[hybrid DFT (HSE06)] Th₂S₂SeH₂, substitutional Ce on the Th site in a sheet, doped with 25% cerium: theoretical widest gap in the density of states around E_F = 2.129 eV, theoretical HOMO-LUMO energy gap ΔE_HL = 2.129 eV
[mBEEF] ScY₂N₃ in Cmc2₁, #36: theoretical widest gap in the density of states around E_F = 1.466 eV, theoretical HOMO-LUMO energy gap ΔE_HL = 1.466 eV
[MS-PBEl] 4H-SnS₂, substitutional Se on the Sn site, doped with 5.56% selenium: theoretical widest gap in the density of states around E_F = 1.651 eV, theoretical HOMO-LUMO energy gap ΔE_HL = 1.651 eV; vs measured: undoped SnS2 (4-layer polytype, P63mc): band gap = 2.22 eV (optical absorption)
[hybrid DFT (HSE06)] HgZn3S4 in Pmn21, Bi substituting for S (site 2 of 3), 1 in 16: theoretical widest gap in the density of states around E_F = 0.686 eV, theoretical HOMO-LUMO energy gap ΔE_HL = 0.686 eV, total spin magnetic moment of the cell = 1 μB, maximum spin magnetic moment on a single atom = 0.249 μB
[hybrid DFT (HSE06)] ZnCd₂S₂Se in P1, #1, substitutional In on the Cd site (site 4 of 4), 1 out of 8: theoretical widest gap in the density of states around E_F = 1.484 eV, theoretical HOMO-LUMO energy gap ΔE_HL = 0.000 eV
[HISS] W2Mo3Se10, P substituting for Se (site 2 of 5) in a sheet, 1 in 20: theoretical widest gap in the density of states around E_F = 1.020 eV, theoretical HOMO-LUMO energy gap ΔE_HL = 0.579 eV, total spin magnetic moment of the cell = 1 μB
[LC-ωPBE] ordered Zr₀.₅Ti₀.₅GeO₄ in Cm, #8, neutral vacant O site (site 2 of 8), calculated in a cell of 36 atoms: theoretical widest gap in the density of states around E_F = 8.317 eV, theoretical HOMO-LUMO energy gap ΔE_HL = 8.317 eV
[hybrid DFT (HSE06)] ordered W₀.₂₅Mo₀.₇₅S₀.₅Se₁.₅ in Pm, #6, neutral vacant S site (next to 1 Mo and 2 W), calculated in a cell of 24 atoms: theoretical widest gap in the density of states around E_F = 0.834 eV, theoretical HOMO-LUMO energy gap ΔE_HL = 0.834 eV
[hybrid DFT (HSE06)] CdBeSi₂As₄ in I-4, #82: theoretical widest gap in the density of states around E_F = 1.826 eV, theoretical HOMO-LUMO energy gap ΔE_HL = 1.826 eV
[DFT (LDA)] Ge2SSe in Cm, neutral S-on-Se antisite (site 2 of 4), 48-atom cell: theoretical widest gap in the density of states around E_F = 0.289 eV, theoretical HOMO-LUMO energy gap ΔE_HL = 0.289 eV; vs measured: undoped Ge2SSe (alloy, Pnma): band gap = 1.28 eV (optical absorption)
[r2SCAN+SOC] CoAuS₂ in P2/c, #13, substitutional Hg on the Au site, 1 out of 8: theoretical widest gap in the density of states around E_F = 0.249 eV, theoretical HOMO-LUMO energy gap ΔE_HL = 0.000 eV
[hybrid DFT (HSE06)] ordered ZnSe₀.₃₇₅Te₀.₆₂₅ in P3m1, #156: theoretical widest gap in the density of states around E_F = 1.465 eV, theoretical HOMO-LUMO energy gap ΔE_HL = 1.465 eV
[hybrid DFT (HSE06)] Ga2Al3N5 in R3m, neutral N vacancy (site 3 of 5), 40-atom cell (remark: doubtful: the k-mesh, or the interpolation on it, may be too coarse): theoretical widest gap in the density of states around E_F = 2.087 eV, total spin magnetic moment of the cell = 0.500 μB, maximum spin magnetic moment on a single atom = 0.072 μB; vs measured: Ga2Al3N5 (alloy, P63mc): band gap = 5.0 eV (film, 10 K, band-edge photoluminescence peak)
[DD-RSH-CAM] Ba₃SiO₅ in I4/mcm, #140: theoretical widest gap in the density of states around E_F = 6.537 eV, theoretical HOMO-LUMO energy gap ΔE_HL = 6.537 eV
[HLE16] ordered InTe₀.₅Se₀.₃₇₅S₀.₁₂₅ in P3m1, #156, substitutional Sb on the Te site (site 1 of 4), 1 out of 12 (remark: doubtful: the moment doesn't fit the electron count, so bands are partly filled on this k-mesh): theoretical widest gap in the density of states around E_F = 0.381 eV, theoretical HOMO-LUMO energy gap ΔE_HL = 0.000 eV
[HSEsol] Na₄GeO₄ in P-1, #2: theoretical widest gap in the density of states around E_F = 4.671 eV, theoretical HOMO-LUMO energy gap ΔE_HL = 4.671 eV
[B1WC] ordered Ga₀.₈Al₀.₂N in Imm2, #44: theoretical widest gap in the density of states around E_F = 3.331 eV, theoretical HOMO-LUMO energy gap ΔE_HL = 3.331 eV; vs measured: Ga0.8Al0.2N (alloy, P63mc): optical gap = 3.88 eV (film, n-type, on sapphire, from transmission cut-off near 320 nm, nominal composition, optical transmission)
[DFT (LDA)] CdBeSe₂ in I-42d, #122, neutral vacant Cd site, calculated in a cell of 32 atoms (remark: doubtful: the moment doesn't fit the electron count, so bands are partly filled on this k-mesh): theoretical widest gap in the density of states around E_F = 1.313 eV, theoretical HOMO-LUMO energy gap ΔE_HL = 0.000 eV
[hybrid DFT (HSE06)] delafossite GaCuO₂, substitutional P on the Cu site, doped with 25% phosphorus: theoretical widest gap in the density of states around E_F = 1.237 eV, theoretical HOMO-LUMO energy gap ΔE_HL = 0.000 eV; vs measured: undoped GaCuO2 (R-3m): band gap = 2.55 eV (powder, optical absorption)
[DFT-PBEsol] Cu₃K₂Se₄O₁₂ in P-1, #2: theoretical widest gap in the density of states around E_F = 1.990 eV, theoretical HOMO-LUMO energy gap ΔE_HL = 0.155 eV
[hybrid DFT (HSE06)] MgGa2SnAs4 in I-42m, Al substituting for Ga, 1 in 8: theoretical widest gap in the density of states around E_F = 1.225 eV, theoretical HOMO-LUMO energy gap ΔE_HL = 1.225 eV
[HSEsol] ordered AlP₀.₅As₀.₂₅Sb₀.₂₅ in Amm2, #38, neutral Al antisite on the Sb site, calculated in a cell of 32 atoms: theoretical widest gap in the density of states around E_F = 0.286 eV, theoretical HOMO-LUMO energy gap ΔE_HL = 0.286 eV, total spin magnetic moment of the cell = 0.000 μB, maximum spin magnetic moment on a single atom = 0.000 μB
[hybrid DFT (HSE06)] CuLaSe₂ in P2₁/c, #14, substitutional P on the Se site (5-fold site), doped with 6.25% phosphorus: theoretical widest gap in the density of states around E_F = 1.500 eV, theoretical HOMO-LUMO energy gap ΔE_HL = 0.000 eV
[hybrid DFT (HSE06)] ordered CuIn₀.₅Ga₀.₅O₂ in P-3m1, #164: theoretical widest gap in the density of states around E_F = 1.863 eV, theoretical HOMO-LUMO energy gap ΔE_HL = 1.863 eV
[DFT-PBEsol] MnMgCs₂Cl₆ in I4/mmm, #139: theoretical widest gap in the density of states around E_F = 2.269 eV, theoretical HOMO-LUMO energy gap ΔE_HL = 2.269 eV
[SCAN0] ScZn2SbO6 in R3, neutral Sc vacancy, 40-atom cell: theoretical widest gap in the density of states around E_F = 2.861 eV, theoretical HOMO-LUMO energy gap ΔE_HL = 1.306 eV, total spin magnetic moment of the cell = 3 μB, maximum spin magnetic moment on a single atom = 0.533 μB
[DFT (r2SCAN)] Cs₄Sb₂O₅ in Cm, #8, neutral vacant Sb site (site 2 of 2), calculated in a cell of 44 atoms: theoretical widest gap in the density of states around E_F = 1.280 eV, theoretical HOMO-LUMO energy gap ΔE_HL = 0.281 eV
[hybrid DFT (HSE06)] Al6P5As in C222: theoretical widest gap in the density of states around E_F = 2.150 eV, theoretical HOMO-LUMO energy gap ΔE_HL = 2.150 eV
[hybrid DFT (HSE06)] Fr2NaAlCl6 in Fm-3m, Ca substituting for Na, 1 in 4: theoretical widest gap in the density of states around E_F = 5.117 eV, theoretical HOMO-LUMO energy gap ΔE_HL = 0.000 eV
[r2SCAN+D3(BJ)-ATM] AgC₄N₃ in Ima2, #46, substitutional Cl on the N site (site 2 of 2), 1 out of 12: theoretical widest gap in the density of states around E_F = 1.955 eV, theoretical HOMO-LUMO energy gap ΔE_HL = 1.955 eV
[hybrid DFT (HSE06)] CrCoMgS₄ in Imma, #74, substitutional vanadium on the Cr site, 1 out of 4: theoretical widest gap in the density of states around E_F = 1.748 eV, theoretical HOMO-LUMO energy gap ΔE_HL = 1.748 eV, total spin magnetic moment of the cell = 11 μB, maximum spin magnetic moment on a single atom = 3.024 μB
[DD-r2SCANH] MgMnBi2S4Cl2 in C2/m, neutral H interstitial, 30-atom cell (remark: not the ground state): theoretical widest gap in the density of states around E_F = 2.084 eV, theoretical HOMO-LUMO energy gap ΔE_HL = 2.084 eV, total spin magnetic moment of the cell = 14 μB, maximum spin magnetic moment on a single atom = 4.541 μB